Simulation summary

We ran DFT (r2SCAN) on SnSi2 (#119) (remark: without LO-TO splitting) and found that its highest optical phonon frequency at Γ is 444 cm-1.
When LaCoNiP2 (#119) is calculated with hybrid DFT (HSE06) (remark: without LO-TO splitting), the highest optical phonon frequency at Γ is 314 cm-1.
When B19 TiPd is calculated with DFT-PBEsol (remark: without LO-TO splitting), the highest optical phonon frequency at Γ is 248 cm-1.
We ran DFT (r2SCAN) on TiPtAl (#194) (under uniaxial strain of -1.2% in the [11-20] direction) (remark: without LO-TO splitting) and found that its highest optical phonon frequency at Γ is 355 cm-1.
We ran vdW-DF3-opt2 on hexagonal-diamond Ge (P63/mmc) (-2% uniaxial strain along [1-100]) (remark: without LO-TO splitting) and found that its highest optical phonon frequency at Γ is 288 cm-1. Experimentally, unstrained Ge (4-layer polytype, P63/mmc) has a highest zone-centre phonon of 299 cm⁻¹ (powder, Raman).
When ordered W0.5Mo0.5Ru (#123) is calculated with PET-OMat-S (machine-learned potential) (remark: without LO-TO splitting), the highest optical phonon frequency at Γ is 205 cm-1.
We ran vdW-DF3-opt2 on MgGa2Se4 (#166) (remark: without LO-TO splitting) and found that its highest optical phonon frequency at Γ is 310 cm-1.
When KCu3SSe (#156) is calculated with DFT (r2SCAN) (remark: without LO-TO splitting), the highest optical phonon frequency at Γ is 408 cm-1.